{"formula": "Hf4RhIn", "sg": "P4/mmm", "case": "(110) surface, 4.6 Å film", "xc": "PBEsol", "density of states within about 0.2 eV of the Fermi level [states/eV per atom]": 1.125}
{"formula": "LaY2RhPd2Sn3", "sg": "No. 38", "xc": "PET-OMat-S (machine-learned potential)", "volume [Å³/atom]": 22.5}
{"formula": "TiAgAl2", "sg": "P4/mmm", "case": "neutral Ti-on-Ag antisite, 32-atom cell, from the pure elements", "xc": "PET-OMat-S (machine-learned potential)", "defect formation energy [eV]": 0.22}
{"formula": "Zn5SSe2Te2", "sg": "No. 8", "xc": "Stillinger-Weber (force field)", "remark": "without LO-TO splitting", "top optical phonon [cm-1]": 423}
{"formula": "BaSrSiO4", "sg": "No. 11", "case": "Va(O)^{×} defect (site 1 of 3), supercell size: 28 atoms, reference: pure elements", "xc": "LDA", "remark": "doubtful: it includes the strain energy of another functional's geometry", "defect formation energy [eV]": 6.30}
{"formula": "BaWO4", "sg": "No. 11", "case": "(001) face, slab thickness = 7.3 Å", "xc": "PET-OMAD-S (machine-learned potential)", "surface energy [J/m2]": 0.30}
{"formula": "CaAsSe3", "sg": "No. 1", "case": "C(As) defect (site 1 of 2), on 1 of 6 sublattice sites", "xc": "PBEsol", "substitution energy [eV]": 3.12}
{"formula": "Cu2AgInP2O8", "sg": "No. 12", "xc": "PBEsol", "energy of formation [eV/atom]": -1.51}
{"formula": "MnN2Cl2", "sg": "No. 12", "case": "Cl(N)^{×} defect, supercell size: 35 atoms", "xc": "PBEsol+DMFT", "remark": "not the ground state", "largest lasting moment of a d shell in the paramagnet [μB]": 4.871, "largest instantaneous moment of a d shell [μB]": 4.883}
{"formula": "Li2ZnGeO4", "sg": "No. 31", "case": "(010) face, slab thickness = 11.0 Å", "xc": "vdW-DF2", "ionization energy [eV]": 6.56}
{"formula": "In2VO5", "sg": "No. 63", "case": "(001) face, slab thickness = 10.3 Å", "xc": "r2SCAN+D3(BJ)-ATM", "net moment [μB/atom]": 0.12}
{"formula": "Sr7Ca3", "sg": "P-1", "xc": "HSE12s", "density of states within about 0.2 eV of the Fermi level [states/eV per atom]": 1.067}
{"formula": "Ga2ScIn3N6", "sg": "No. 1", "xc": "r2SCAN", "volume [Å³/atom]": 14.0}
{"formula": "Ag2AuSn", "sg": "Cmcm", "xc": "PBEsol", "volume [Å³/atom]": 18.8}
{"formula": "Ba4AsBr5", "sg": "No. 71", "xc": "WC", "mean electron mass [m_e]": 0.46}
{"formula": "WIr3Co2", "case": "(110)-oriented film, approximately 8 Å thick, indexed in the ordered unit cell, with Ru on the outermost Co sites", "xc": "BEEF-vdW", "density of states within about 0.2 eV of the Fermi level [states/eV per atom]": 1.282, "spin polarisation near the Fermi level [%]": -14.67, "largest spin moment on one atom [μB]": 1.051}
{"formula": "C40 TaSi2", "sg": "P6422", "xc": "LDA", "density of states within about 0.4 eV of the Fermi level [states/eV per atom]": 0.294}
{"formula": "Pd2Au3CuSn6", "sg": "No. 12", "xc": "PBEsol", "remark": "without LO-TO splitting", "top optical phonon [cm-1]": 210}
{"formula": "Mo3S4", "sg": "R-3", "case": "Cr substituting for Mo, 1 in 12", "xc": "HSE06", "remark": "doubtful: it includes the strain energy of another functional's geometry", "substitution energy [eV]": 1.35}
{"formula": "Ca2SnGeTe4", "sg": "No. 10", "xc": "r2SCAN", "lattice constant a [Å]": 7.715, "lattice constant b [Å]": 4.448, "lattice constant c [Å]": 7.773}
{"formula": "Be2SeTe", "sg": "No. 122", "case": "(110) face, slab thickness = 7.6 Å", "xc": "r2SCAN", "electron affinity [eV]": 3.29}
{"formula": "CuInSTe", "sg": "No. 9", "case": "(010) face, slab thickness = 4.1 Å", "xc": "WC", "remark": "doubtful: it includes the strain energy of another functional's geometry", "surface energy [J/m2]": 0.37}
{"formula": "MnSb2", "sg": "No. 205", "xc": "HSE06", "theoretical band gap [eV]": 0.00}
{"formula": "TiS3", "sg": "No. 11", "xc": "DSH", "theoretical widest gap near the Fermi level [eV]": 1.236, "theoretical gap between filled and empty levels [eV]": 1.236, "measured": "band gap 1.07 eV (optical absorption)"}
{"formula": "Ga2BP3", "sg": "No. 156", "case": "Va(B)^{×} defect (site 2 of 2), supercell size: 48 atoms", "xc": "DD-r2SCANH", "largest spin moment on one atom [μB]": 0.139}
{"formula": "Hf2AlN MAX phase", "case": "N(Al)^{×} defect, supercell size: 32 atoms, reference: pure elements", "xc": "OFR2", "remark": "doubtful: it includes the strain energy of another functional's geometry", "defect formation energy [eV]": 0.97}
{"formula": "CaCuAs", "sg": "No. 109", "case": "(110) face, slab thickness = 5.8 Å", "xc": "r2SCAN+D3(BJ)-ATM+SOC", "electron affinity [eV]": 3.26}
{"formula": "Sc2Pt4AlSi", "sg": "No. 38", "xc": "PBEsol", "energy of formation [eV/atom]": -1.16}
{"formula": "Ga2SnTe", "sg": "No. 122", "xc": "r2SCAN", "volume [Å³/atom]": 30.0}
{"formula": "Ta2WSi2", "sg": "No. 127", "case": "Ta(W)^{×} defect, supercell size: 30 atoms", "xc": "MS1", "density of states within about 0.4 eV of the Fermi level [states/eV per atom]": 0.530}
{"formula": "Nb2CoAl3", "case": "(10-10)-oriented film, approximately 13 Å thick, indexed in the ordered unit cell, with Ru on the outermost Al sites", "xc": "r2SCAN", "density of states within about 0.2 eV of the Fermi level [states/eV per atom]": 0.893}
{"formula": "Hf3Mn2Fe", "sg": "No. 123", "xc": "SevenNet-l3i5 (machine-learned potential)", "remark": "without LO-TO splitting", "top optical phonon [cm-1]": 250}